First-principles data

[PET-OMat-S (machine-learned potential)] Au₄C₃ [R-3m, rhombohedral] (remark: doubtful: it relaxed to a cell whose proportions differ from the given one's by over 8%): cell volume per atom = 15.6 A^3/atom
[DFT (PBE)] ZnCdMg₂Te₄ [Pm, monoclinic] (remark: without LO-TO splitting): maximum zone-center phonon frequency (no LO-TO splitting) = 251 cm⁻¹
[PBE0] In₇P₆As [Cm, monoclinic]: calculated energy band gap = 1.89 eV
[SevenNet-0 (machine-learned potential)] bcc elemental iron [Im-3m, cubic]: cell volume per atom = 11.5 A^3/atom [measured: volume = 11.64 Å³/atom (10 K, diffraction)]
[PBE+U] CrCsOF₃ [Pbam, orthorhombic]: maximum spin magnetic moment on a single atom = 2.150 μ_B
[r²SCAN+D3(BJ)] ZrBr3 [P63/mcm] (remark: doubtful): electronic density of states near the Fermi level (within about 0.2 eV) = 0.311 states/eV per atom
[MACE-MPA-0 (machine-learned potential)] Si₄CGe₃ [Amm2, orthorhombic], +1% uniaxial strain along [010], other dimensions held: elastic strain energy = 0.833 meV per atom, uniaxial tensile stress (negative in compression) = 1.431 GPa
[DFT (PBEsol)] ordered Nb₀.₅Ta₀.₅Al₃ [P4/mmm, tetragonal], at 16 GPa: electronic density of states near the Fermi level (within about 0.2 eV) = 0.135 states/eV per atom